1. defect chalcopyrite manganese gallium sulfide: PBEsol (remark: without LO-TO splitting) highest Γ-point phonon frequency 353 1/cm
2. CoNi3Cu2Sn2 (Fmmm): PBEsol crystal density 9.775 g/cc, nearest-neighbor distance averaged over all atoms 2.590 angstrom, lattice parameter a 7.079 angstrom, lattice parameter b 7.562 angstrom, unit-cell parameter c 7.610 angstrom, mean Ni–neighbor distance (12 nearest neighbors) 2.623 angstrom
3. Ca2GeSe3 (P-3m1): LDA average electron effective mass 0.22 m_e
4. Cu3Sb (I4/mmm): PBEsol E_form 0.10 eV atom⁻¹; vs lab value: Cu3Sb (phase not stated): formation enthalpy = -2.5 kcal/mol, or -0.0271 eV/atom (298 K)
5. MgAl2TiO6 (R-3): PET-OMat-S (machine-learned potential) c44 48.02 GPa, Poisson's ratio (Hill) 0.237, isotropic aggregate V_P 8.423 km/s, polycrystalline shear wave velocity 4.942 km/s, Debye temperature from elastic constants 743.0 K
6. potassium lutetium sulfide (KLuS2) (R-3m): r2SCAN calculated direct gap E_g,dir 3.579 eV
7. hexagonal chromium disilicide: HSE06 (remark: without LO-TO splitting) highest Γ-point phonon frequency 511 1/cm; vs lab value: highest zone-centre phonon = 456 cm⁻¹ (the highest Raman-active mode, at 295 K, by Raman spectroscopy, on a single crystal)
8. CaScB4 (calcium scandium boride) (P6/mmm): optB88-vdW mean atomic volume 11.0 Å3/atom
9. Cs3SeO4F (P-43m): r2SCAN mean atomic volume 24.6 Å3/atom
10. Rb2AuF5 (rubidium gold fluoride) (P4/mmm), in the Rb2CuF5 lattice: PBEsol+D3(BJ) calculated bandgap 0.00 eV
11. Ge2SSe3 (Cm), under biaxial strain of -3.6% in the (001) plane, other dimensions fixed: GW (G₀W₀@r2SCAN) calculated direct gap E_g,dir 2.590 eV
12. PtNiTe4 (platinum nickel telluride) (C2/m): optB88-vdW min. optical phonon freq. at Γ (imag. as negative) 60.38 1/cm